DFT results

| Compound | Space group | Case | Method | Remark | Result | measured |
|---|---|---|---|---|---|---|
| rock-salt barium selenide | Fm3̄m, No. 225 | (110)-oriented surface, 4.7 Å thick film | HSE06@PBE | - | computed minimum direct band gap 3.240 eV | bulk BaSe (NaCl structure, Fm-3m): smallest direct gap = 3.66 eV (2 K, at X) |
| Ta₆C₅Si | C2/m, No. 12 | (100)-oriented surface, 9.7 Å thick film | DFT-PBE | - | WF 3.9 eV | - |
| PdAuPb4 | I422 | - | PET-OMAD-S (machine-learned potential) | - | E_f -0.1 eV per atom | - |
| NbTi3Si4 | Pmmm | neutral Ti vacancy (site 3 of 3), under -1.2% of biaxial strain in the (001) plane (on the ordered crystal's own axes), 32-atom cell, from the pure elements | DFT-PBE | doubtful: it includes the strain energy of another functional's geometry | formation energy E_f 1.4 eV | - |
| NbHfC₂ | P6̄m2, No. 187 | - | DFT-PBEsol | - | density of states N(E) averaged over approximately EF ± 0.2 eV 0.509 states/eV per atom; mean carrier speed at the Fermi energy 4.351 10⁵ m/s | - |
| ordered W₀.₅Mo₀.₅S₂ | Pm, No. 6 | freestanding sheet, 2 ML | HSE06@PBE | - | computed band gap 1.8 eV | W0.5Mo0.5S2 (alloy, P63/mmc): optical gap = 1.87 eV (1 layer, reflectance contrast at room temperature) |
| matlockite-type bismuth oxychloride | - | - | PBE+D3(BJ) | - | maximum zone-centre vibrational frequency of the computational cell 489.6 cm^-1 | - |
| B3 magnesium selenide | - | (110)-oriented surface, 16.8 Å thick film | DFT (r2SCAN) | - | surface energy γ 0.5 J/m2 | - |